* In2PbCl2Br2 (C2/m), +2.4% biaxial strain in the (001) plane: DFT (LDA) harmonic mean of the directional hole effective masses 0.723 m0
* cobalt palladium oxide (CoPdO3) (R-3, #148): DFT-r2SCAN volume 9.9 A^3/atom
* rock-salt OZn (Fm-3m, #225), uniaxially strained by -1.5% along [111]: mBJ calculated electronic band gap 2.86 eV; vs lab value: unstrained OZn (P63mc): band gap = 3.4 eV (298 K)
* gallium aluminum phosphide (Ga2Al3P5) (R3m, #160): DFT-PBEsol CBM effective mass 0.34 m0
* sodium tin molybdenum nitride (Na2SnMoN4) (I-4, #82): DFT-r2SCAN elastic stiffness constant C33 89.71 GPa, elastic stiffness constant C44 48.68 GPa, Poisson's ratio from the Hill-averaged bulk and shear moduli 0.296, polycrystalline P-wave velocity 5.300 km s⁻¹, transverse wave speed cT in a polycrystalline solid 2.851 km s⁻¹, Debye temperature from elastic constants 380.4 K
* C28H30O2S2 (P-1, #2), pressurized to 1.5 GPa: r2SCAN+D3(BJ) (remark: without LO-TO splitting) highest optical phonon frequency at Γ 3213 cm-1
* GeI3 (R-3, #148), pressurized to 4 GPa: MACE-MPA-0+D3(BJ) (machine-learned potential) volume 32.7 A^3/atom
* CuPbMg2O4 (Pmm2): rev-vdW-DF2 net magnetization 0.07 Bohr magnetons per atom
* CrCo4Ga3 (Pmmm): DFT-PBEsol average DOS within approximately ±0.2 eV of the Fermi level 0.834 states/eV per atom, spin polarisation in the vicinity of the Fermi level 67.61 %, largest on-site spin moment 1.690 μB
* Pb5Se4Te (R3m, #160): DFT-r2SCAN ΔHf -0.45 eV atom⁻¹
* PAuF6 (Fm-3m): DFT-HSE06 calculated Eg (direct) 3.348 eV
* Cr3Au5 intermetallic (Cmmm, #65): DFT-r2SCAN (remark: not the ground state) net magnetization 1.60 Bohr magnetons per atom
* LaTaO4 (Pbca): r2SCAN+SOC volume 13.8 A^3/atom; vs lab value: volume = 13.66 Å³/atom (diffraction)
* Hf2STe3 (C2/m, #12): r2SCAN+D3(BJ) ΔHf -1.19 eV atom⁻¹
* HgS (P3m1): DFT-PBEsol volume 25.5 A^3/atom; vs lab value: HgS (F-43m): volume = 25.05 Å³/atom (diffraction)
* lithium titanium niobium oxide (Li2Ti7Nb6O30) (P3, #143), uniaxially strained by -3% along [1-100]: DFT-r2SCAN (remark: doubtful) CBM effective mass 2.81 m0